Simulation summary

When Ni2SiTh (space group Pmma) is calculated with r2SCAN, the volume is 17 Å³ per atom. We ran DD-r2SCANH with spin-orbit coupling on chalcopyrite copper aluminium ditelluride and found that its calculated band gap is 2.2 eV. Experimentally, it has a band gap of 2.06 eV.